Calculated properties

We ran SevenNet-l3i5 (machine-learned potential) on TiRu2Al [Fm-3m, #225] (at the lattice parameters of TiNi2Al) and found that its G_Hill is 83.07 GPa, its Young's modulus E in the Hill approximation is 230.9 GPa, its C11 is 478.3 GPa, its C12 is 284.9 GPa, its C44 is 75.08 GPa and its Poisson's ratio from the Hill-averaged bulk and shear moduli is 0.390.

When unstrained SnO2 (rutile, P42/mnm) is measured, the highest zone-centre phonon is 777 cm⁻¹ (single crystal, B2g mode). We ran rigid-ion Morse (force field) on cassiterite (tin(IV) oxide) (+1.6% strain applied along the [001] axis) (remark: without LO-TO splitting) and found that its highest Γ-point phonon frequency is 854 cm^-1.

When ZrTi3Si2Ge2 [Pmm2, #25] (12 GPa) is calculated with r2SCAN, the electronic DOS in a window of about ±0.2 eV centered on the Fermi energy is 0.486 states/eV per atom.

When alpha-quartz silicon(IV) oxide [P3221, #154] is calculated with rigid-ion Morse (force field), the relative total energy (P63/mmc phase taken as zero) is -72.78 meV/atom.

As measured, LiNbO3 (R3c) has an optical gap of 3.78 eV (single crystal, indirect, non-reduced crystal, optical absorption). When ilmenite-type lithium metaniobate is calculated with HSE06@PBE, the calculated bandgap is 5.84 eV.

In experiments on unstrained CrPbO4 (P21/c), the volume is 14.62 Å³/atom (diffraction). We ran SevenNet-l3i5 (machine-learned potential) on CrPbO4 [Cmmm, #65] (-0.5% (001) biaxial strain) and found that its cell volume per atom is 12.1 Å^3/atom.

When CaGa2 [I41/amd, #141] is calculated with r2SCAN, the total density of states (TDOS) at E_F is 0.469 states/eV per atom.

When GaZnAlO4 [R3m] (on the lattice of ScZnAlO4) is calculated with PBEsol, the calculated minimum direct band gap is 1.470 eV.

When Y3Si6N11 [P4bm, #100] (-0.75% (110) biaxial strain) is calculated with PBEsol, the average electron effective mass is 1.92 m_e.

When Fe2Co3Pt3 [P4mm, #99] (-0.5% strain applied along the [100] axis) is calculated with PET-OMat-S (machine-learned potential), the strain energy per atom is 0.144 meV/atom and the uniaxial stress (tension positive) is -0.732 GPa.

We ran PBEsol on a sheet of MoSe2 (molybdenum(IV) selenide) (remark: doubtful) and found that its average electron effective mass is 0.54 m_e.

We ran MACE-MPA-0 (machine-learned potential) on SnSiC2 [P-4m2, #115] (-1.5% (110) biaxial strain) and found that its cell volume per atom is 13.1 Å^3/atom.

We ran LDA on Mg3ZnS4 [P3m1, #156] and found that its average electron effective mass is 0.22 m_e.

When unstrained SrSe (NaCl type, Fm-3m) is measured, the band gap is 3.81 eV (single crystal, 2 K, indirect, X conduction band to Γ valence band). We ran PW91 on SrSe (strontium monoselenide) [Fm-3m, #225] (at the lattice parameters of CaSe) and found that its calculated bandgap is 1.82 eV.

We ran PBE on CdZn3S4 [P3m1, #156] and found that its C33 is 113.8 GPa and its C44 is 19.98 GPa.

When Cu (Fm-3m) is measured, a = 3.61 Å (fcc, 298 K) and the density is 8.96 g/cm³ (fc cubic, 293 K). When Cu [Fm-3m] is calculated with PBEsol, the unit cell dimension a is 3.558 Å, the ρ is 9.370 g/cc and the average nearest-neighbor distance ⟨d_NN⟩ is 2.516 Å.

When AlB3N4 [Imm2, #44] (6 GPa) is calculated with r2SCAN, the calculated minimum direct band gap is 3.839 eV.

We ran PBE on Sc2YN3 [Immm, #71] and found that its K_0 is 181 GPa.

As measured, InPS4 (I-4) at ambient pressure has a band gap of 3.44 eV. We ran HSE06@PBE on InPS4 [I-4, #82] (4 GPa) and found that its calculated minimum direct band gap is 3.472 eV.

We ran LDA on B6PSb5 [P3m1, #156] and found that its enthalpy of formation is 0.32 eV per atom.

We ran MACE-MPA-0 (machine-learned potential) on AgTaS3 [R3c, #161] and found that its enthalpy of formation is -0.52 eV per atom.

We ran PBEsol on SnGe [Pmma, #51] (+1.6% strain applied along the [100] axis) and found that its cell volume per atom is 28.8 Å^3/atom.

When HgZnS2 [Cm, #8] is calculated with Stillinger-Weber (force field), the cell volume per atom is 22.3 Å^3/atom.

When TaNbO5 [P2/m, #10] is calculated with LDA (remark: doubtful: it includes the strain energy of another functional's geometry), the enthalpy of formation is -2.99 eV per atom.

We ran PBEsol on MgH2 [Pa-3] (remark: without LO-TO splitting) and found that its highest Γ-point phonon frequency is 1287 cm^-1.

When VNbCP [P-6m2, #187] is calculated with PBEsol, the unit cell dimension a is 3.162 Å, the unit-cell parameter c is 11.15 Å, the ρ is 6.427 g/cc, the average nearest-neighbor distance ⟨d_NN⟩ is 2.208 Å, the minimum first-shell distance around C is 2.078 Å and the longest C bond length in the first coordination shell is 2.194 Å.

In the lab, ReSTe (F-43m) shows a volume of 21.11 Å³/atom (296 K, diffraction). We ran r²SCAN+rVV10 on ReSTe [P-6m2, #187] and found that its cell volume per atom is 21.4 Å^3/atom.

When a sheet of CdZnCl4 is calculated with HSE06, the ionization potential (IP) is 8.73 eV.

When LiZnPS4 [I-4] (at 0.5 GPa) is calculated with PET-OMat-S (machine-learned potential) (remark: without LO-TO splitting), the highest Γ-point phonon frequency is 529 cm^-1.

When GaN (F-43m) is measured, the static permittivity is 9.4 (zincblende, 300 K). We ran PBE on zinc-blende gallium mononitride and found that its ε(0) is 11.0.

When MgLa6Si [P4/mmm] is calculated with PBE, the electronic DOS in a window of about ±0.2 eV centered on the Fermi energy is 1.274 states/eV per atom.

When Ga4AlP4As [Imm2, #44] (ε_biax = +1.6% in the (001) plane, all other strains zero) is calculated with PBEsol, the average electron effective mass is 0.27 m_e.